Simulation summary

tantalum niobium phosphide TaNb2P3 in Cm
functional: PET-MAD-S 1.6 (machine-learned potential)
remark: without LO-TO splitting
highest phonon wavenumber at q = 0 (without LO–TO splitting): 377 cm⁻¹

rock-salt ScN in Fm-3m, -3% biaxial strain in the (001) plane, other dimensions held
functional: PBE
remark: without LO-TO splitting
highest phonon wavenumber at q = 0 (without LO–TO splitting): 387 cm⁻¹
experiment: ScN (Fm-3m): highest zone-centre phonon = 340.7 cm⁻¹ (film, spectroscopic ellipsometry)

fluorite-type CoSi2 in Fm-3m
functional: PET-OMAD-S (machine-learned potential)
remark: without LO-TO splitting
highest phonon wavenumber at q = 0 (without LO–TO splitting): 340 cm⁻¹

intermetallic LiCdIn2 in F-43m
functional: PET-MAD-S 1.6 (machine-learned potential)
remark: without LO-TO splitting
highest phonon wavenumber at q = 0 (without LO–TO splitting): 199 cm⁻¹